Formula & Space group & System & experimental value & Theory & Remark & Calculated band gap Eg [eV] \\
\hline
W₂Mo₂Ir₃Pt intermetallic & Cmm2 & - & - & HISS+SOC & - & 0.00 \\
Hf₄CoPd intermetallic & P4/mmm & - & - & HSE06 & - & 0.00 \\
Sc2GaAl2N5 & R3m & - & - & r2SCAN0 & - & 2.79 \\
GeSi₂ & P3̄m1 & (0001) in-plane biaxial strain of -1.5% & - & evGW0@r2SCAN & - & 0.96 \\
Sr₃Sc₂O₆ (strontium scandium oxide) & I4/mmm & - & - & HISS+SOC & - & 4.71 \\
Ca₂In₃Sn intermetallic & Cm & - & - & HSE06 & - & 0.00 \\
BaCuAs₂ (barium copper arsenide) & Cmcm & -1.5% biaxial strain in (001), no Poisson relaxation & - & HSE12 & - & 0.00 \\
TiSiC₂ & P4̄m2 & under uniaxial strain of +2% in the [001] direction, other dimensions fixed & - & mBJ & - & 0.91 \\
ordered Mg₀.₅Zn₀.₅Ga₃ & P4/mmm & - & - & WC & - & 0.00 \\
Cd₃Pd intermetallic & I4/mmm & - & - & r2SCAN & - & 0.00 \\
AgTeF₆ & Fm3̄m & +2.4% biaxial strain in (111), no Poisson relaxation & - & HSE06 & - & 0.00 \\
Hf3Ru2Ga & P4/mmm & - & - & PBEsol+DMFT & - & 0.00 \\
Ba₂GeSe₄ & Ama2 & -2.4% biaxial strain in (001), no Poisson relaxation & - & BLYP & - & 2.00 \\
KCuO (potassium copper oxide) & I4/mmm & +3% biaxial strain in (001), no Poisson relaxation & - & PBEsol & - & 1.11 \\
SrPdH₆ (strontium palladium hydride) & R3̄m & - & - & HSE06 & - & 2.78 \\
PbSn₃Se₄ (lead tin selenide) & Cmmm & - & - & CAM-B3LYP & - & 2.26 \\
trirutile-type MgBi₂O₆ & - & uniaxially strained by +1% along [001] & unstrained MgBi2O6 (trirutile, P42/mnm): band gap = 1.66 eV (powder, UV-Vis diffuse reflectance) & HSE06 & - & 0.97 \\
CdSn₂I₄Br₂ & C2/m & - & - & DSH & - & 3.26 \\
C₆H₄ClNO₂ & P1 & - & - & HSE06+D3(BJ) & - & 4.40 \\
r-BN & R3m & uniaxially strained by +3% along [112̄0] & unstrained BN (3-layer polytype, R3m): optical gap = 5.95 eV (8 K, micro-photoluminescence) & LDA & - & 3.80 \\
Hf2GaAl3 & R-3m & - & - & PBEsol & - & 0.00 \\
BaSiF6 & R-3m & - & - & LDA & - & 7.76 \\
VNi₃ intermetallic & Fmmm & - & - & HSE06 & - & 0.00 \\
ordered Hf₀.₂₅Zr₀.₅Ti₀.₂₅N & Cmmm & - & - & HSE06 & - & 0.00 \\
MgLa₂ZrO₆ (magnesium lanthanum zirconium oxide) & R3̄ & same cell size and shape as MgLa₂TiO₆ & - & LDA & - & 4.64 \\
TiPtCuZn intermetallic & I4̄m2 & - & - & r2SCAN+rVV10 & - & 0.00 \\
TaFeRh₂ intermetallic & P4/mmm & same cell size and shape as TaRuRh₂ & - & PBEsol & - & 0.00 \\
RuRhPtAl₃ intermetallic & Amm2 & (001) in-plane biaxial strain of -1.5% & - & PBEsol & - & 0.00 \\
AgGaSSe & I2₁2₁2₁ & - & AgGaSSe (alloy, I-42d): band gap = 2.33 eV (nanostructure, UV-vis absorption edge extrapolation) & CAM-B3LYP & - & 4.43 \\
cubic ReO₃ & Pm3̄m & under uniaxial strain of +1.5% in the [111] direction, other dimensions fixed & unstrained ReO3 (Pm-3m): band gap = 0 eV (metallic, no gap) & r2SCAN & - & 0.00 \\
Cs₂HgPbCl₆ (cesium mercury lead chloride) & Fm3̄m & - & - & HSE06 & - & 2.21 \\
Cu3TaS3Te & R3m & +3.38% shear strain between [0001] and [1-100] & - & evGW0@PBEsol & doubtful: the step to a band edge, which was taken from another method's bands, may not hold here & 2.61 \\